compound  symmetry  case  method  result  observed
α-caesium bifluoride  -  neutral point defect V_H, 32-atom cell  PBEsol  theoretical widest gap near the Fermi level 4.725 eV; theoretical gap between filled and empty levels 1.567 eV  -
Be3ZnO4  I-42m  neutral Zn-on-Be antisite (site 2 of 2), under +0.5% of biaxial strain in the (001) plane, 32-atom cell  PBE0@PBE  theoretical widest gap near the Fermi level 6.726 eV; theoretical gap between filled and empty levels 6.726 eV  -
Ge3SiO8  C2  neutral O vacancy (site 4 of 4), 24-atom cell  HSE06@PBE  theoretical widest gap near the Fermi level 5.194 eV; theoretical gap between filled and empty levels 5.194 eV  -
2H-carborundum  P6_3mc  -  LDA  theoretical widest gap near the Fermi level 2.179 eV; theoretical gap between filled and empty levels 2.179 eV  band gap 3.2 eV (2H)
zinc-blende AlP  F-43m  neutral H interstitial, 54-atom cell  PBEsol  theoretical widest gap near the Fermi level 1.408 eV; theoretical gap between filled and empty levels 0.000 eV  undoped AlP (F-43m): band gap 2.45 eV (300 K, indirect absorption edge)
YScAlN3  P1  -  LDA  theoretical widest gap near the Fermi level 0.275 eV; theoretical gap between filled and empty levels 0.275 eV  -
Na4BrCl3  Pm-3m  -  LDA  theoretical widest gap near the Fermi level 4.511 eV; theoretical gap between filled and empty levels 4.511 eV  -
bismuth orthoniobate (BiNbO4)  P2/c  -  PBE  theoretical widest gap near the Fermi level 2.278 eV; theoretical gap between filled and empty levels 2.278 eV  BiNbO4 (phase not stated): band gap 3.5 eV
half-Heusler ZrCoSb  -  -  AM05  theoretical widest gap near the Fermi level 1.089 eV; theoretical gap between filled and empty levels 1.089 eV  -
scandium orthoaluminate (ScAlO3)  R32  neutral point defect V_Al, 40-atom cell  B3LYP  theoretical widest gap near the Fermi level 4.479 eV; theoretical gap between filled and empty levels 1.412 eV; net spin moment of the cell 3 μB; largest spin moment on one atom 0.639 μB  -
HfZr3O8  Pmm2  neutral point defect V_O (site 5 of 6), 24-atom cell  HSE06@PBE  theoretical widest gap near the Fermi level 3.403 eV; theoretical gap between filled and empty levels 1.967 eV  -
cadmium dichloride (CdCl2)  C2/m  point defect Zn_Cd, 1 in 12  HSE06@PBE  theoretical widest gap near the Fermi level 4.723 eV; theoretical gap between filled and empty levels 4.723 eV  undoped CdCl2 (R-3m): band gap 6.4 eV (single crystal, near-normal-incidence reflectance)
Li2ZrMoO6  R3  neutral Mo-on-Zr antisite, 40-atom cell  PBE  theoretical widest gap near the Fermi level 2.165 eV; theoretical gap between filled and empty levels 0.000 eV  -
TiSn2Se6  P-3m1  In substituting for Sn, 12.5% In  PBE0  theoretical widest gap near the Fermi level 0.745 eV; theoretical gap between filled and empty levels 0.000 eV; largest spin moment on one atom 0.121 μB  -
orthorhombic Ba2SiO4  Pnma  Sn substituting for Si, 1 in 4  HSE03  theoretical widest gap near the Fermi level 4.916 eV; theoretical gap between filled and empty levels 4.916 eV  -
Sb4S3SeTe2  -  2D form  PBE  theoretical widest gap near the Fermi level 0.665 eV; theoretical gap between filled and empty levels 0.665 eV  -